First-principles data

Formula & Space group & System & Functional & Result & measured \\
\hline
orthorhombic MgZnO2 (magnesium zinc oxide) & Pmn21, #31 & -3% [010] uniaxial strain & GW (G₀W₀@PBE) & calculated minimum vertical band gap 3.503 eV & MgZnO2 (alloy, P63mc): band gap 4.5 eV (film) \\
rhombohedral Al2B2N3P & R3m, #160 & - & PBE+D3(BJ) & D(E) averaged from about 0.2 eV below to about 0.2 eV above EF 0.065 states/eV per atom & - \\
rhombohedral PtCoOSe & R3m, #160 & (10-10)-plane biaxial strain: -3.6% & PET-OMAD-S (machine-learned potential) & ΔE vs. the undeformed cell 36.97 meV/atom; mean in-plane normal stress in the tension-positive convention -12.10 GPa & - \\
tetragonal PdNiSi2 (palladium nickel silicide) & P4mm, #99 & - & optB88-vdW & D(E) averaged from about 0.2 eV below to about 0.2 eV above EF 0.281 states/eV per atom; mean Fermi speed 6.485 10⁵ m/s & - \\
LaTaO4 & Pmn21 & - & SevenNet-0 (machine-learned potential) & volume per atom 24.9 A^3/atom & LaTaO4 (Cmc21): volume 13.61 Å³/atom (diffraction) \\
orthorhombic Zr3TiN4 (zirconium titanium nitride) & Pmmm, #47 & - & PET-OMAD-S (machine-learned potential) & volume per atom 11.2 A^3/atom & - \\
cubic zirconium(IV) nitride & - & - & GGA-PBEsol & mass per unit volume 7.263 g/cm3; average distance from each atom to its closest neighbor 2.234 Å; cell length a 6.705 Å; avg. NN distance at the Zr site (8 neighbors) 2.324 Å & density 7.15 g/cm³ (cubic (c-Zr3N4)), a = 6.74 Å (cubic (c-Zr3N4)) \\
monoclinic PtNiO4 (platinum nickel oxide) & C2/m, #12 & (100)-plane biaxial strain: -2% & rev-vdW-DF2 & volume per atom 10.8 A^3/atom & - \\